First-principles data

## trigonal Zn4S3Se (P3m1, trigonal)
GGA-PBEsol results
lattice parameter a: 3.830 angstrom
unit-cell edge length c: 12.55 angstrom
density: 4.550 g/cm³
nearest-neighbor distance averaged over all atoms: 2.331 angstrom

## moly disulfide (MoS2), nanosheet
HSE results
E_vac − E_CBM: 4.19 eV

## cubic diindium monoxide (In2O) (Pn-3m, cubic)
PET-OMAD-S (machine-learned potential) results
elastic stiffness c11: 75.56 GPa
elastic stiffness c12: 48.73 GPa
elastic stiffness c44: -27.33 GPa

## In2GaAlAs4 (Pmm2)
GGA-PBE results
remark: doubtful: the gap is so narrow that the bands may be crossed or inverted
calculated band gap Eg: 0.08 eV

## rhombohedral K6InAuS4 (R-3, rhombohedral)
PET-OMat-S (machine-learned potential) results
B0: 15 GPa

## trigonal Cd4S3Se (P3m1, trigonal)
PBE+D3(BJ) results
volume: 25.7 Å^3/atom

## monoclinic CdZn3S3Se (Cm, monoclinic), (001)-plane biaxial strain: +0.8%
PET-MAD-S 1.6 (machine-learned potential) results
volume: 21.9 Å^3/atom

## trigonal SnGeO4 (P-3m1, trigonal), (0001)-plane biaxial strain: -1%
LDA results
elastic strain energy: 3.224 meV atom⁻¹
average in-plane stress (σxx + σyy)/2 (tensile > 0): -4.274 GPa

## HgIn2S4 (I-4)
SCAN results
hole effective mass (harmonic mean over directions): 0.415 mₑ

## orthorhombic Ni4NbZrSi4 (Cmmm, orthorhombic)
GGA-PBEsol results
density: 6.773 g/cm³
nearest-neighbor distance averaged over all atoms: 2.354 angstrom
lattice parameter a: 5.154 angstrom
unit cell dimension b: 9.813 angstrom
unit-cell edge length c: 5.151 angstrom
average distance from the Nb site to its 16 nearest neighbors: 2.938 angstrom

## zincblende cadmium(II) selenide (F-43m, cubic)
GGA-PBE results
lattice parameter a: 6.198 angstrom
density: 5.339 g/cm³
nearest-neighbor distance averaged over all atoms: 2.684 angstrom
experiment: a = 6.077 Å (zinc blende, perpendicular to surface, X-ray diffraction), density = 5.74 g/cm³ (zincblende, 300 K)

## Co3IrSi4 (R3)
MACE-MPA-0 (machine-learned potential) results
ΔEf: -0.61 eV per atom

## hexagonal Hf3Ru3BiAsP (P-6, hexagonal)
PET-OMat-S (machine-learned potential) results
volume: 17.4 Å^3/atom

## Cu2O (Pn-3m)
r²SCAN results
G_VRH: 6.01 GPa
aggregate Young's modulus Y (VRH): 17.76 GPa
elastic stiffness c11: 137.7 GPa
elastic stiffness c12: 119.7 GPa
elastic stiffness c44: 4.57 GPa
experiment: shear modulus = 10.35 GPa (Cu2O type, Hill average from single-crystal elastic constants, ultrasonic pulse), Young's modulus = 30.1 GPa, C11 = 126.1 GPa (cuprite, 293 K), C12 = 108.6 GPa (cuprite, 293 K), C44 = 13.6 GPa (cuprite, 293 K)

## rhombohedral SrZrPd2Bi2 (R3m, rhombohedral), [1-100] axis strained uniaxially by +1%
PET-OMAD-S (machine-learned potential) results
elastic strain energy: 0.714 meV atom⁻¹
σ_uniaxial (tensile > 0): 0.909 GPa

## monoclinic B2HfO5 (P21/c, monoclinic)
GGA-PBE results
lattice parameter a: 4.414 angstrom
unit cell dimension b: 6.945 angstrom
unit-cell edge length c: 9.033 angstrom
density: 6.720 g/cm³
nearest-neighbor distance averaged over all atoms: 1.539 angstrom
β angle of the conventional unit cell: 90.54 degrees
experiment: a = 4.385, b = 6.906, c = 8.976 Å (X-ray diffraction, on the paper's own axes)

## YInTe2Cl2, sheet
HSE results
calculated band gap Eg: 2.72 eV

## tetragonal Hf2ZrCN2 (I4/mmm, tetragonal), -2.4% biaxial strain in (001), no Poisson relaxation
revPBE results
calculated band gap Eg: 0.00 eV

## tungsten(IV) telluride (WTe2), nanosheet, in-plane uniaxial ε = +1.6%, ⊥ shortest lattice translation, other dimensions kept constant
GGA-PBE results
E_vac − E_CBM: 3.81 eV

## tetragonal Si2GeSn (P-4m2, tetragonal), +1% biaxial strain in (110), no Poisson relaxation
r²SCAN results
elastic strain energy: 2.355 meV atom⁻¹
average in-plane stress (σxx + σyy)/2 (tensile > 0): 1.625 GPa

## rhombohedral InGa3AlSb5 (R3m, rhombohedral)
PET-OMAD-S+D3(BJ) (machine-learned potential) results
lowest optical-branch frequency at the BZ center (negative for an imaginary mode): 25.53 cm-1

## cubic Ba2RuSnO6 (Fm-3m, cubic)
GGA-PBE results
remark: doubtful: it includes the strain energy of another functional's geometry
ΔEf: -1.84 eV per atom

## rhombohedral Au3Cu3Sn2 (R-3m, rhombohedral)
GGA-PBE results
volume: 17.4 Å^3/atom

## YHF (F-43m), at 4 GPa
GGA-PBE results
average DOS within approximately ±0.2 eV of the Fermi level: 0.405 states/eV per atom
⟨vF⟩: 4.446 10⁵ m/s